First-principles data

monoclinic Ga$_8$P$_5$Sb$_3$ (space group Pm) / hybrid DFT (HSE06) / calculated smallest direct gap 0.563 eV
trigonal Cd$_5$MgS$_4$Se$_2$ (space group P$\bar{3}$m1) / hybrid DFT (HSE06) / calculated smallest direct gap 1.052 eV
rhombohedral YAgOSe (space group R$\bar{3}$m) / TASK / calculated smallest direct gap 1.727 eV
rhombohedral Mg$_2$Pb$_3$S$_5$ (space group R$\bar{3}$m), +2% [1$\bar{1}$00] uniaxial strain / PBEsol0 / calculated smallest direct gap 1.749 eV / energy relative to the unstrained cell 1.988 meV/atom / uniaxial stress, positive in tension 1.429 GPa
orthorhombic GaAlAsSb (space group Pmm2), under biaxial strain of -0.5% in the (001) plane / DFT (PBEsol) (remark: doubtful: the gap is so narrow that the bands may be crossed or inverted) / calculated smallest direct gap 0.266 eV
CdSiO3 (space group Ibam) / RS-DDH / calculated smallest direct gap 5.899 eV [experimental value: CdSiO3 (P21/c): band gap = 5.1 eV (powder, 10 K, synchrotron UV-VUV luminescence excitation edge)]
monoclinic AlGa$_2$P$_2$Sb (space group Cm), under biaxial strain of +2% in the (100) plane / hybrid DFT (HSE06) / calculated smallest direct gap 1.552 eV
monoclinic La$_4$N$_2$S$_3$ (space group C2/c), +1.5% [010] uniaxial strain / DFT (r2SCAN) / calculated smallest direct gap 2.096 eV
tetragonal BeAl$_2$SiN$_4$ (space group I$\bar{4}$2m) / hybrid DFT (HSE06) / calculated smallest direct gap 4.712 eV
orthorhombic HfZr$_2$GeO$_8$ (space group Cmm2) / hybrid DFT (HSE06) / calculated smallest direct gap 4.088 eV
rhombohedral CaY$_2$SnO$_6$ (space group R3), +4.5% biaxial strain parallel to (10$\bar{1}$0), zero out-of-plane strain / hybrid DFT (HSE06) / calculated smallest direct gap 4.868 eV / energy relative to the unstrained cell 48.35 meV/atom / mean in-plane stress, positive in tension 11.29 GPa
hexagonal LiBeAs (space group P6$_3$mc) / MS-B86bl / calculated smallest direct gap 1.982 eV
tetragonal LuAgF$_4$ (space group P4/mmm) / DFT-LDA / calculated smallest direct gap 2.281 eV
orthorhombic HfPb$_2$GeO$_8$ (space group Pmmm) / CAM-B3LYP / calculated smallest direct gap 4.434 eV
cubic Cs$_3$NaSe (space group Pm$\bar{3}$m) / SOGGA / calculated smallest direct gap 0.560 eV
MgHgSi2As3P (space group P1) / hybrid DFT (HSE06) / calculated smallest direct gap 1.748 eV / hole mass (harmonic mean over directions) 0.264 m_e
TiSiO4 (space group I-4m2) / DFT (r2SCAN) / calculated smallest direct gap 2.817 eV
orthorhombic Ga$_3$AlPAs$_3$ (space group Amm2) / WC / calculated smallest direct gap 0.773 eV
monoclinic Cs$_5$F$_4$Cl (space group C2/m), +1.12% [100]/[010] shear strain / hybrid DFT (HSE06) / calculated smallest direct gap 6.539 eV
monoclinic CaTeF$_6$ (space group C2/m) / DFT (r2SCAN) / calculated smallest direct gap 4.876 eV
trigonal ScGaAl$_2$N$_4$ (space group P3m1), -0.5% [0001] uniaxial strain / r2SCAN0 / calculated smallest direct gap 5.365 eV
Cd5S3SeTe (space group R3m) / r2SCANh / calculated smallest direct gap 0.779 eV
hexagonal SrLiAs (space group P6$_3$/mmc) / r2SCAN+rVV10 / calculated smallest direct gap 1.704 eV
tetragonal Zn$_4$SeSPo$_2$ (space group I$\bar{4}$) / sX-LDA / calculated smallest direct gap 1.074 eV
Mg2HgZnTe4 (space group Pmm2) / DFT (r2SCAN) / calculated smallest direct gap 1.411 eV
YAgSSe (space group R-3m) / rMS-RPBEl / calculated smallest direct gap 1.848 eV
tetragonal GaAlPSb (space group P$\bar{4}$m2), under 6 GPa / DFT (PBEsol) / calculated smallest direct gap 0.301 eV
tetragonal CaIn$_2$Se$_4$ (space group I422) / BEEF-vdW / calculated smallest direct gap 1.677 eV
orthorhombic In$_5$P$_2$As$_2$Sb (space group Imm2) / B3LYP / calculated smallest direct gap 0.628 eV
In2STe2 (space group Imm2) / DFT (r2SCAN) / calculated smallest direct gap 1.512 eV
monoclinic SrZnP (space group C2/m) / DFT (PBEsol) / calculated smallest direct gap 0.806 eV
rhombohedral Ge$_5$Si$_3$ (space group R3m), +2.4% strain along the [11$\bar{2}$0] axis, no transverse cell relaxation / optB86b-vdW / calculated smallest direct gap 0.368 eV